First-principles data

1. trigonal Ti2Nb3VN6 [P3m1], +2% biaxial strain parallel to (0001): DFT (PBEsol) calculated VBM–CBM gap 0.00 eV
2. Cd2In3GaO8 [R-3m], +1.6% biaxial strain in the (0001) plane: DFT (PBE) calculated VBM–CBM gap 0.85 eV
3. trigonal InB2N3 [P3m1]: DFT-LDA calculated VBM–CBM gap 0.00 eV
4. WSe3 [P4/mbm], +0.75% biaxial strain in the (001) plane: PBE+D3(BJ) calculated VBM–CBM gap 0.15 eV
5. hexagonal lanthanum oxysulphide [P-3m1], under biaxial strain of +1.5% in the (0001) plane, other dimensions fixed: rSCAN calculated VBM–CBM gap 3.33 eV
6. tetragonal ordered KTa0.5Nb0.5O3 [P4/mmm], +2.4% uniaxial deformation along [001]: hybrid DFT (HSE06) calculated VBM–CBM gap 2.72 eV; vs lab value: unstrained KTa0.5Nb0.5O3 (alloy): band gap 3.6 eV
7. wurtzite boron monophosphide, under biaxial strain of +1% in the (0001) plane, other dimensions fixed: GW (G0W0 from PBE) calculated VBM–CBM gap 1.82 eV; vs lab value: unstrained BP (adamantine, F-43m): band gap 2.0 eV (300 K)
8. trigonal lanthanum lutetium oxide (LaLuO3) [P3m1], lattice fixed to that of LaScO3: HSE03 calculated VBM–CBM gap 5.38 eV; vs lab value: LaLuO3 (Pnma): optical gap 5.6 eV (at an unstated temperature, on a single crystal)
9. SnSi3 [R3m], +1.5% uniaxial strain along [11-20]: DFT (PBEsol) calculated VBM–CBM gap 0.00 eV
10. monoclinic ZrGeSiO6 [P2]: DFT (PBEsol) calculated VBM–CBM gap 4.57 eV
11. M'-yttrium orthotantalate [P2/c], +1.5% biaxial strain parallel to (100): DFT (PBEsol) calculated VBM–CBM gap 3.98 eV; vs lab value: unstrained YTaO4 (P2/c): band gap 5.1 eV (powder, absorption edge and luminescence excitation)
12. triclinic KMoS2 [P-1], +2% uniaxial deformation along [100]: HSE03 calculated VBM–CBM gap 1.22 eV